Crystal & Symmetry & observed & Method & Result \\
\hline
Ag$_2$MgGeO$_4$ & Pc & - & r2SCAN meta-GGA & electronic contribution to the dielectric constant from r2SCAN 4.06 \\
hexagonal LiBeSb & - & - & Boltzmann equation in r2SCAN+rVV10 & proportion of κ$_L$ due to wave-like phonon tunnelling at 300 K (Boltzmann equation, r2SCAN) 0.77 %; ratio of largest to smallest principal lattice thermal conductivity at 300 K from the phonon Boltzmann equation at the r²SCAN level 1.22; smallest eigenvalue of the κ$_L$ tensor at 300 K (r2SCAN-BTE) 9.78 W m-1 K-1; r2SCAN Boltzmann-equation mean phonon linewidth relative to frequency at 300 K 1.92 %; r2SCAN BTE lattice thermal conductivity at 300 K, averaged over x, y and z 10.50 W m-1 K-1; average lattice thermal conductivity at 300 K for a grain size of 20 nm (r2SCAN+rVV10) 3.45 W m-1 K-1 \\
Na$_2$Cu$_5$Si$_4$O$_{14}$ & P-1 & - & HSE06, on the structure from r2SCAN+U & electronic part of the relative permittivity (ε$_{el}$) 3.03 \\
hexagonal lithium peroxide & - & volume 8.47 Å³/atom (diffraction) & r2SCANh & atomic volume 7.9 A^3/atom \\